Mn4O8H3 (space group P1)
functional: r2SCAN+U
D_calc: 4.56 g/cm³
energy above the convex hull of competing phases: 26 meV/atom

trippkeite CuAs2O4
functional: HSE06+D3
heat of formation: -1.05 eV per atom

KGe3N3 (space group C2/m)
functional: r2SCAN meta-GGA
theoretical minimum direct band gap: 1.77 eV

NbBiO4 (space group Pnna)
functional: DD-r2SCANH with spin-orbit coupling
theoretical band gap E_g: 4.62 eV
experiment: band gap = 3.08 eV (powder, diffuse reflectance)

ilmenite-type PbCaO3
functional: r2SCAN meta-GGA
shear modulus μ: 48 GPa
Young's modulus: 127 GPa

Ti16In6AgSe32 (space group R3m)
functional: r2SCAN meta-GGA
remark: the magnetic order is undecided
net spin moment: 0.05 Bohr magnetons per atom

MnAs (space group P2_13), no spin
functional: r2SCAN meta-GGA
heat of formation: 0.17 eV per atom
experiment: MnAs (P63/mmc): formation enthalpy = -56.9 kJ/mol (298.15 K)

SnMnLaO5 (space group P31m)
functional: r2SCAN+U
net spin moment: 0.00 Bohr magnetons per atom

FeRhO3 (space group P63/mmc)
functional: r2SCAN+U
energy advantage of parallel spin alignment over the best alternative arrangement: -264 meV per magnetic atom

Zn3MoO6 (space group P31m)
functional: r2SCAN meta-GGA
mean atomic volume: 14.8 Å^3/atom

TiCrAs (space group P-62m), (10-11) surface
functional: r2SCAN meta-GGA
electron work function: 3.56 eV

TlAuZr (space group F-43m)
functional: r2SCAN meta-GGA
structural energy difference, ZrBeSi prototype minus this structure: 75 meV/atom